First-principles data

WMoS3Se (space group P3m1), -1.5% strain applied along the [0001] axis / PBE+D3(BJ) / calculated band gap 0.6 eV
mercury (Hg) (space group P6/mmm) / DFT (LDA) (remark: doubtful) / density of states N(E) averaged over approximately EF ± 0.2 eV 0.165 states/eV per atom
AlB3N2As2 (space group Imm2) / r²SCAN+D3(BJ) / lattice parameter a 3.069 Å / length of lattice vector b 15.97 Å / cell length c 4.901 Å / ρ_calc 3.280 g/cm^3 / mean nearest-neighbor separation 1.760 Å
TaNbMoP3 (space group Amm2) / DFT (r2SCAN) / longest Nb–neighbour distance in the first coordination sphere 2.533 Å
Bi2S3 (space group R-3m), +0.75% biaxial strain in the (0001) plane / r²SCAN+D3(BJ) / total energy per atom referenced to zero strain 0.864 meV atom⁻¹ / mean biaxial stress (tension positive) 0.748 GPa
LiCo2O4 (space group Imma) / DFT-PBEsol / lattice parameter a 5.555 Å / length of lattice vector b 5.659 Å / cell length c 7.990 Å / ρ_calc 4.992 g/cm^3 / mean nearest-neighbor separation 1.838 Å
SiGe (space group Pmm2) / HSEsol / calculated direct band gap 1.112 eV
TiNbAlC (space group P-6m2), (0001) in-plane biaxial strain of -0.5% / DFT-PBEsol / ε⊥ (normal to the (0001) plane) 0.323 %
HfPtSe4 (space group P2/m), under 2 GPa / PBE+D3(BJ) / longest Pt–neighbour distance in the first coordination sphere 2.584 Å / change in cell volume -4.750 %
Sn3MgO4 (space group Amm2), -0.8% biaxial strain in the (001) plane / PBE+D3(BJ) / lattice parameter a 3.875 Å / length of lattice vector b 7.487 Å / cell length c 9.456 Å / ρ_calc 5.381 g/cm^3 / mean nearest-neighbor separation 2.103 Å / minimum first-shell distance around O 1.991 Å
tetragonal zinc phosphide, (100) in-plane biaxial strain of +1% / DFT-PBEsol / cell length c 11.33 Å / ρ_calc 4.724 g/cm^3 / mean nearest-neighbor separation 2.348 Å / minimum first-shell distance around Zn 2.314 Å / longest Zn–neighbour distance in the first coordination sphere 2.577 Å / ε⊥ (normal to the (100) plane) -0.602 %; vs expt.: unstrained Zn3P2 (P42/nmc): density = 4.55 g/cm³ (288 to 298 K); unstrained Zn3P2 (tetragonal, P42/nmc): a = 8.113, c = 11.473 Å
lithium metathioborate (LiBS2) (space group P3m1), -1% strain applied along the [0001] axis / HSE06@PBE (remark: doubtful: the k-points may have missed a band edge, or a crossing of bands) / calculated band gap 1.7 eV
antifluorite K2O (space group Fm-3m) / DFT-PBE / ρ_calc 2.293 g/cm^3 / mean nearest-neighbor separation 2.808 Å / lattice parameter a 6.486 Å / average distance from the K site to its 3 nearest neighbors 2.808 Å; vs expt.: density = 2.32 g/cm³ (cubic, 293 K, listed as specific gravity), a = 6.44 Å (fluorite, X-ray diffraction)
Nb4CN3 (space group R-3m) / PET-OMAD-S (machine-learned potential) / lowest optical-branch frequency at the BZ center (negative for an imaginary mode) 108.3 cm^-1
MgPtAgGa (space group F-43m), under 2 GPa / optB88-vdW / density of states N(E) averaged over approximately EF ± 0.2 eV 0.327 states/eV per atom / average Fermi velocity 9.935 10⁵ m/s
LiSrHfBiO6 (space group F-43m) / DFT-PBEsol / lowest optical-branch frequency at the BZ center (negative for an imaginary mode) -210.2 cm^-1
lithium iridate (Li2IrO3) (space group C2/m) / PET-OMat-S (machine-learned potential) / bulk modulus B 45 GPa
SnGe2SiO8 (space group C2), +1.5% biaxial strain in the (100) plane / SevenNet-0 (machine-learned potential) / V/N 17 Å³ per atom
Cu2CdSnO4 (space group C2/m) / PBE+U+D3(BJ) / V/N 14 Å³ per atom
Co3Au3Sn2 (space group Amm2), -3% strain applied along the [100] axis / DFT-PBEsol / net magnetization 0.5 μ_B/atom
TiWAl4 (space group F222) / PET-OMat-S (machine-learned potential) / formation energy -0.1 eV/atom
PbSrSn2O6 (space group P-6m2) / BLYP / calculated band gap 2.6 eV
Ga3AlN4 (space group P3m1) / PBE+D4 / calculated direct band gap 2.318 eV; vs expt.: Ga3AlN4 (alloy, P63mc): band gap = 3.95 eV (film, 106 nm, 300 K, spectroscopic ellipsometry)
Zn3P2O8 (space group C2/c) / DFT-PBE / calculated band gap 3.5 eV
ScInYN3 (space group P-3m1), (0001) in-plane biaxial strain of +0.75% / DFT-PBE / ε⊥ (normal to the (0001) plane) -0.373 %
La2MnNiO6 (space group Fm-3m) / DFT-PBEsol / net magnetization 0.5 μ_B/atom; vs expt.: La2MnNiO6 (P21/c): saturation moment per atom = 0.439 μB (polycrystal, 5 K, magnetization up to 5 T)
2H-InCuO2 (space group P6_3/mmc), under 3 GPa / PET-OMat-S (machine-learned potential) / V/N 14 Å³ per atom; vs expt.: InCuO2 (R-3m) at ambient pressure: volume = 13.60 Å³/atom (diffraction)
CaCdF4 (space group R-3m), (10-10) in-plane biaxial strain of +2.25% / DFT (LDA) / electron effective mass m* 0.54 m_0
WMoGe2Si2 (space group C2/m), (010) in-plane biaxial strain of -0.75% / DFT-PBEsol / lattice parameter a 8.558 Å / length of lattice vector b 3.269 Å / cell length c 6.461 Å / ρ_calc 9.537 g/cm^3 / mean nearest-neighbor separation 2.617 Å / minimum first-shell distance around Mo 2.652 Å
PbP (space group Fm-3m), at 4 GPa / PET-OMat-S (machine-learned potential) / V/N 23 Å³ per atom
Ga3Al5As8 (space group P3m1), (11-20) in-plane biaxial strain of -2.4% / DFT (r2SCAN) / electron effective mass m* 0.15 m_0
calcium disilicide (CaSi2) (space group P4_332) / PET-OMat-S (machine-learned potential) / Voigt–Reuss–Hill shear modulus 14.93 GPa / Hill Young's modulus EH 41.64 GPa / elastic modulus C11 72.79 GPa / elastic modulus C12 62.71 GPa / elastic modulus C44 29.65 GPa / ν (Hill average) 0.395